ErNi2Si2 (I4/mmm): calculated and measured properties

Lattice constant a
- calculated, GGA-PBEsol: 3.9 Å
- measured: 3.943 Å (295 K, diffraction)

Volume
- calculated, r²SCAN: 14.49 Å³/atom
- calculated, GGA-PBEsol: 14.48 Å³/atom
- calculated, CHGNet 0.3.0 (machine-learned potential): 14.72 Å³/atom
- measured: 14.84 Å³/atom (295 K, diffraction)

Lattice constant c
- calculated, GGA-PBEsol: 9.525 Å
- measured: 9.543 Å (295 K, diffraction)